compound  symmetry  system  measured  theory  remark  result
inverse spinel magnesium ferrite  Imma  -  MgFe2O4 (α, cubic, Fd-3m): formation enthalpy -1428 kJ/mol  LDA  -  E_f -1.90 eV/atom
brucite magnesium hydroxide  -  -  C33 46.3 GPa (brucite, trigonal, single crystal, 300 K, Brillouin scattering), C44 21.7 GPa (brucite, trigonal, single crystal, 300 K, Brillouin scattering)  BEEF-vdW  -  second-order elastic constant C33 21.3 GPa; second-order elastic constant C44 13.9 GPa; second-order elastic constant C66 49.8 GPa
jamesonite (Pb₄FeSb₆S₁₄)  -  -  -  r2SCAN+D3  D3 may have made this false  E_f -0.46 eV/atom
Cu2NiSn  Fm-3m  -  a = 5.984 Å (D0_3)  PBE  -  cell length a 6.079 Å
trigonal iron(II) bromide (FeBr₂)  P-3m1  -  ordered moment 4.2 μB (for Fe, 4.2 K)  optB86b-vdW  -  spin contribution to the Fe magnetic moment 3.45 μB
tetragonal spinel lithium zinc niobate  P4₃22  -  -  PBE0  -  E_f -2.36 eV/atom
monoclinic KEuSiS₄  P2₁  -  -  r2SCAN+D4  -  cell length a 6.533 Å; lattice constant b 6.670 Å; lattice constant c 8.507 Å; unit cell parameter beta 107.56 deg
chalcopyrite-type zinc tin phosphide  -  -  electronic permittivity 8.08 (chalcopyrite, 300 K)  HSEsol  -  ε_inf 9.73
CdCl2-type manganese(II) chloride  -  -  formation enthalpy -481 kJ/mol, or -1.66 eV/atom (trigonal, 298 K)  r²SCAN  -  E_f -1.62 eV/atom
M'-yttrium tantalate  P2/c  -  band gap 5.1 eV (powder, absorption edge and luminescence excitation)  RPBE  -  calculated VBM–CBM gap 4.24 eV
α-cadmium sulfate  Pmn2₁  -  formation enthalpy -933.5 kJ/mol (298 K)  r2SCAN+rVV10  -  E_f -1.58 eV/atom
antiferroelectric potassium cyanide  -  -  KCN (cubic, Fm-3m): bulk modulus 14.3 GPa (single crystal, 298 K, derived from single-crystal elastic constants)  optB88-vdW, Reuss's bound, as under hydrostatic pressure  -  bulk modulus B0 18 GPa
Ir2S3  Pbcn  -  -  B3LYP  -  calculated minimum direct band gap 2.17 eV
copper aluminate spinel  -  -  a = 8.09 Å (H1_1 (spinel type), diffraction)  PBE0  -  cell length a 8.080 Å
spinel CuRh2S4  Fd-3m  -  -  r2SCAN+rVV10  -  compressional wave velocity vp 5.54 km/s; S-wave velocity VS 2.52 km/s; TD 331 K
D-type erbium(III) sulfide  -  -  volume 22.95 Å³/atom (diffraction)  RPBE  -  atomic volume 24.1 Å^3/atom
monoclinic copper germanium sulfide  Cc  -  band gap 1.59 eV (exciton photoluminescence)  B3LYP  -  calculated VBM–CBM gap 1.39 eV
CrVO4-type indium vanadate  -  -  a = 5.765, b = 8.542, c = 6.592 Å (on the paper's own axes)  r²SCAN  -  cell length a 5.753 Å; lattice constant b 8.529 Å
alpha-Sr3(PO4)2  R-3m  -  formation enthalpy -4129 kJ/mol (298 K)  revTPSS  -  E_f -2.95 eV/atom
orthorhombic Cr₃B₄  Immm  -  -  B3LYP  -  spin contribution to the Cr magnetic moment 2.29 μB
orthorhombic iron orthosilicate (Fe₂SiO₄)  Pnma  -  -  PBE+D3  D3 may have made this false; in its own antiferromagnetic order  magnetization M 0.00 μB per atom
Ba3Ho2P4S16  Pbcn  -  a = 19.088, b = 10.248, c = 12.565 Å (293 K, diffraction, on the paper's own axes)  PBEsol  -  cell length a 18.898 Å; lattice constant b 10.184 Å
sylvanite AgAuTe₄  -  -  -  LDA  -  E_f -0.07 eV/atom
rhombohedral thallium bismuth sulfide (TlBiS₂)  R-3m  -  volume 26.59 Å³/atom (295 K, diffraction)  r2SCANh  -  atomic volume 27.2 Å^3/atom
tetragonal Cs₂PdSe₈  I4₁/acd  -  -  vdW-DF2  -  E_f -0.52 eV/atom
tetragonal EuIr₂Si₂  I4/mmm  -  -  HSE06  -  spin contribution to the Eu magnetic moment 6.85 μB
half-Heusler ErPdBi  -  -  -  AM05  -  second-order elastic constant C33 145 GPa; second-order elastic constant C44 45.4 GPa; second-order elastic constant C66 45.4 GPa
tetragonal NaYTe₄O₁₀  P4₂/nbc  at the r2SCAN geometry  -  r2SCANh  -  calculated minimum direct band gap 4.45 eV
Al2Mo3O12  P21/c  -  -  BLYP  -  low-frequency dielectric constant 7.2
ScAlO3 perovskite  Pnma  -  volume 9.30 Å³/atom (293 K, diffraction)  optB86b-vdW  -  atomic volume 9.4 Å^3/atom
double perovskite strontium yttrium tantalate  -  -  -  BLYP  of the electrons alone, at long wavelengths  n 2.06; birefringence 0.0109
Cs2AgBiCl6 double perovskite  Fm-3m  -  -  optB86b-vdW  -  E_f -1.55 eV/atom